Task: estimate the r²SCAN result for PbGa₂S₄ (Cccm).
Answer: highest zone-centre line's slope with pressure 6.45 cm⁻¹ per GPa, highest zone-centre line's Grüneisen parameter 0.66, highest Raman-active line's slope with pressure 6.45 cm⁻¹ per GPa, least Grüneisen parameter of a zone-centre line above 50 cm⁻¹ -0.11, bulk modulus under hydrostatic pressure 41 GPa and highest vibration at Γ, without the longitudinal shift 403 cm⁻¹

Task: estimate the r²SCAN result for ScNbGaC (P6̄m2).
Answer: highest zone-centre line's slope with pressure 4.28 cm⁻¹ per GPa, highest zone-centre line's Grüneisen parameter 0.98, highest Raman-active line's slope with pressure 4.28 cm⁻¹ per GPa, least Grüneisen parameter of a zone-centre line above 50 cm⁻¹ 0.96, bulk modulus under hydrostatic pressure 139 GPa and highest vibration at Γ, without the longitudinal shift 604 cm⁻¹

When MgF2 (P42/mnm) is measured, the highest zone-centre phonon is 515 cm⁻¹ (polarized Raman scattering at room temperature).
Q: What does r²SCAN give for MgF2 (P-31m)?
A: The highest zone-centre line's slope with pressure is 6.78 cm⁻¹ per GPa, the highest zone-centre line's Grüneisen parameter is 1.42, the slope with pressure of the highest Raman-active line is 6.78 cm⁻¹ per GPa, the least Grüneisen parameter of a zone-centre line above 50 cm⁻¹ is -1.04, the bulk modulus under hydrostatic pressure is 100 GPa and the highest vibration at Γ, without the longitudinal shift is 475 cm⁻¹.

Measurements on MgTiO3 (R-3) find a highest zone-centre phonon of 714 cm⁻¹ (powder, 293 K, Raman spectroscopy).
Q: What does r²SCAN give for ilmenite MgTiO₃?
A: The highest zone-centre line's slope with pressure is 3.80 cm⁻¹ per GPa, the highest zone-centre line's Grüneisen parameter is 0.94, the highest Raman-active line's slope with pressure is 3.80 cm⁻¹ per GPa, the least Grüneisen parameter of a zone-centre line above 50 cm⁻¹ is 0.78, the bulk modulus under hydrostatic pressure is 177 GPa and the highest vibration at Γ, without the longitudinal shift is 717 cm⁻¹.

Q: What does r²SCAN give for CdSnO₃ (R3c)?
A: The highest zone-centre line's slope with pressure is 7.07 cm⁻¹ per GPa, the highest zone-centre line's Grüneisen parameter is 1.69, the slope with pressure of the highest Raman-active line is 7.34 cm⁻¹ per GPa, the least Grüneisen parameter of a zone-centre line above 50 cm⁻¹ is -0.58, the bulk modulus under hydrostatic pressure is 170 GPa and the highest vibration at Γ, without the longitudinal shift is 712 cm⁻¹.

Task: estimate the r²SCAN result for LuMg₂Ga₂ (I4/mmm).
Answer: highest zone-centre line's slope with pressure 6.78 cm⁻¹ per GPa, highest zone-centre line's Grüneisen parameter 1.36, highest Raman-active line's slope with pressure 6.78 cm⁻¹ per GPa, least Grüneisen parameter of a zone-centre line above 50 cm⁻¹ 1.24 and bulk modulus under hydrostatic pressure 64 GPa

Task: estimate the r²SCAN result for YB₆ (Pm3̄m).
Answer: highest zone-centre line's slope with pressure 10.33 cm⁻¹ per GPa, highest zone-centre line's Grüneisen parameter 1.37, highest Raman-active line's slope with pressure 10.33 cm⁻¹ per GPa, least Grüneisen parameter of a zone-centre line above 50 cm⁻¹ 0.02 and bulk modulus under hydrostatic pressure 179 GPa

Task: estimate the r²SCAN result for LiNbO3-type ZnSnO₃ (R3c).
Answer: highest zone-centre line's slope with pressure 5.28 cm⁻¹ per GPa, highest zone-centre line's Grüneisen parameter 1.46, slope with pressure of the highest Raman-active line 5.57 cm⁻¹ per GPa, least Grüneisen parameter of a zone-centre line above 50 cm⁻¹ 0.56, bulk modulus under hydrostatic pressure 193 GPa and highest vibration at Γ, without the longitudinal shift 700 cm⁻¹

Measurements on CaZnF4 (I41/a) find a highest zone-centre phonon of 474 cm⁻¹ (scheelite, single crystal, 300 K, Raman scattering).
Task: estimate the r²SCAN result for CaZnF₄ (I4₁/a).
Answer: highest zone-centre line's slope with pressure 3.86 cm⁻¹ per GPa, highest zone-centre line's Grüneisen parameter 0.62, highest Raman-active line's slope with pressure 3.86 cm⁻¹ per GPa, least Grüneisen parameter of a zone-centre line above 50 cm⁻¹ -3.31, bulk modulus under hydrostatic pressure 77 GPa and highest vibration at Γ, without the longitudinal shift 481 cm⁻¹

Q: What does r²SCAN give for RaThO₃ (P4/mbm)?
A: The highest zone-centre line's slope with pressure is 6.54 cm⁻¹ per GPa, the highest zone-centre line's Grüneisen parameter is 1.09, the slope with pressure of the highest Raman-active line is 7.74 cm⁻¹ per GPa, the least Grüneisen parameter of a zone-centre line above 50 cm⁻¹ is -1.04, the bulk modulus under hydrostatic pressure is 111 GPa and the highest vibration at Γ, without the longitudinal shift is 666 cm⁻¹.

Q: What does r²SCAN give for NaRhIrAs₂ (I4̄m2)?
A: The highest zone-centre line's slope with pressure is 3.34 cm⁻¹ per GPa, the highest zone-centre line's Grüneisen parameter is 0.62, the highest Raman-active line's slope with pressure is 3.34 cm⁻¹ per GPa, the least Grüneisen parameter of a zone-centre line above 50 cm⁻¹ is 0.02, the bulk modulus under hydrostatic pressure is 47 GPa and the highest vibration at Γ, without the longitudinal shift is 253 cm⁻¹.

Task: estimate the r²SCAN result for La4O2N2Se (R3m).
Answer: highest zone-centre line's slope with pressure 3.56 cm⁻¹ per GPa, highest zone-centre line's Grüneisen parameter 0.80, highest Raman-active line's slope with pressure 3.56 cm⁻¹ per GPa, least Grüneisen parameter of a zone-centre line above 50 cm⁻¹ 0.74, bulk modulus under hydrostatic pressure 105 GPa and highest vibration at Γ, without the longitudinal shift 469 cm⁻¹

Q: What does r²SCAN give for SrTl2Ga2 (I4/mmm)?
A: The highest zone-centre line's slope with pressure is 8.45 cm⁻¹ per GPa, the highest zone-centre line's Grüneisen parameter is 1.58, the highest Raman-active line's slope with pressure is 8.45 cm⁻¹ per GPa, the least Grüneisen parameter of a zone-centre line above 50 cm⁻¹ is 1.15, the bulk modulus under hydrostatic pressure is 42 GPa and the highest vibration at Γ, without the longitudinal shift is 222 cm⁻¹.

Task: estimate the r²SCAN result for hexagonal La₂O₂S (P3̄m1).
Answer: highest zone-centre line's slope with pressure 2.33 cm⁻¹ per GPa, highest zone-centre line's Grüneisen parameter 0.60, highest Raman-active line's slope with pressure 2.74 cm⁻¹ per GPa, least Grüneisen parameter of a zone-centre line above 50 cm⁻¹ 0.60, bulk modulus under hydrostatic pressure 105 GPa and highest vibration at Γ, without the longitudinal shift 408 cm⁻¹

Q: What does r²SCAN give for antiperovskite Ni₃CdN?
A: The highest zone-centre line's slope with pressure is 5.91 cm⁻¹ per GPa, the highest zone-centre line's Grüneisen parameter is 2.33, the least Grüneisen parameter of a zone-centre line above 50 cm⁻¹ is 1.49, the bulk modulus under hydrostatic pressure is 202 GPa and the highest vibration at Γ, without the longitudinal shift is 511 cm⁻¹.

Task: estimate the r²SCAN result for ThB6 (Pm-3m).
Answer: highest zone-centre line's slope with pressure 9.12 cm⁻¹ per GPa, highest zone-centre line's Grüneisen parameter 1.39, highest Raman-active line's slope with pressure 9.12 cm⁻¹ per GPa, least Grüneisen parameter of a zone-centre line above 50 cm⁻¹ 0.07, bulk modulus under hydrostatic pressure 203 GPa and highest vibration at Γ, without the longitudinal shift 1325 cm⁻¹

Task: estimate the r²SCAN result for YNiIr3Zn (P-6m2).
Answer: highest zone-centre line's slope with pressure 3.05 cm⁻¹ per GPa, highest zone-centre line's Grüneisen parameter 2.12, highest Raman-active line's slope with pressure 2.82 cm⁻¹ per GPa, least Grüneisen parameter of a zone-centre line above 50 cm⁻¹ 1.86 and bulk modulus under hydrostatic pressure 208 GPa

Task: estimate the r²SCAN result for Ce₂N₂S (P3̄m1).
Answer: highest zone-centre line's slope with pressure 1.66 cm⁻¹ per GPa, highest zone-centre line's Grüneisen parameter 0.42, highest Raman-active line's slope with pressure 2.75 cm⁻¹ per GPa, least Grüneisen parameter of a zone-centre line above 50 cm⁻¹ 0.42, bulk modulus under hydrostatic pressure 121 GPa and highest vibration at Γ, without the longitudinal shift 481 cm⁻¹

Q: What does r²SCAN give for LuScS2 (I41/amd)?
A: The highest zone-centre line's slope with pressure is 5.89 cm⁻¹ per GPa, the highest zone-centre line's Grüneisen parameter is 1.98, the highest Raman-active line's slope with pressure is 5.89 cm⁻¹ per GPa, the least Grüneisen parameter of a zone-centre line above 50 cm⁻¹ is 0.71, the bulk modulus under hydrostatic pressure is 107 GPa and the highest vibration at Γ, without the longitudinal shift is 318 cm⁻¹.

Task: estimate the r²SCAN result for Tl₂Si₂O₇ (C2/m).
Answer: highest zone-centre line's slope with pressure 5.26 cm⁻¹ per GPa, highest zone-centre line's Grüneisen parameter 0.65, slope with pressure of the highest Raman-active line 7.18 cm⁻¹ per GPa, least Grüneisen parameter of a zone-centre line above 50 cm⁻¹ -2.37, bulk modulus under hydrostatic pressure 139 GPa and highest vibration at Γ, without the longitudinal shift 1117 cm⁻¹

Q: What does PBEsol give for Ca2YOF5 (Imm2)?
A: The highest zone-centre line's slope with pressure is 5.28 cm⁻¹ per GPa, the highest zone-centre line's Grüneisen parameter is 1.10, the highest Raman-active line's slope with pressure is 5.28 cm⁻¹ per GPa, the least Grüneisen parameter of a zone-centre line above 50 cm⁻¹ is 1.10, the bulk modulus under hydrostatic pressure is 101 GPa and the highest vibration at Γ, without the longitudinal shift is 486 cm⁻¹.

Q: What does r²SCAN give for Cd₂Pb₃ (I4/mmm)?
A: The highest zone-centre line's slope with pressure is 5.25 cm⁻¹ per GPa, the highest zone-centre line's Grüneisen parameter is 2.53, the highest Raman-active line's slope with pressure is 5.25 cm⁻¹ per GPa, the least Grüneisen parameter of a zone-centre line above 50 cm⁻¹ is 2.53, the bulk modulus under hydrostatic pressure is 47 GPa and the highest vibration at Γ, without the longitudinal shift is 98 cm⁻¹.

Task: estimate the r²SCAN result for thortveitite-type Sc₂Ge₂O₇.
Answer: highest zone-centre line's slope with pressure 5.44 cm⁻¹ per GPa, highest zone-centre line's Grüneisen parameter 0.80, slope with pressure of the highest Raman-active line 5.63 cm⁻¹ per GPa, least Grüneisen parameter of a zone-centre line above 50 cm⁻¹ -1.74, bulk modulus under hydrostatic pressure 152 GPa and highest vibration at Γ, without the longitudinal shift 1032 cm⁻¹

Task: estimate the r²SCAN result for KNa3S4 (P-6m2).
Answer: highest zone-centre line's slope with pressure 4.99 cm⁻¹ per GPa, highest zone-centre line's Grüneisen parameter 0.28, highest Raman-active line's slope with pressure 4.63 cm⁻¹ per GPa, least Grüneisen parameter of a zone-centre line above 50 cm⁻¹ 0.26, bulk modulus under hydrostatic pressure 26 GPa and highest vibration at Γ, without the longitudinal shift 462 cm⁻¹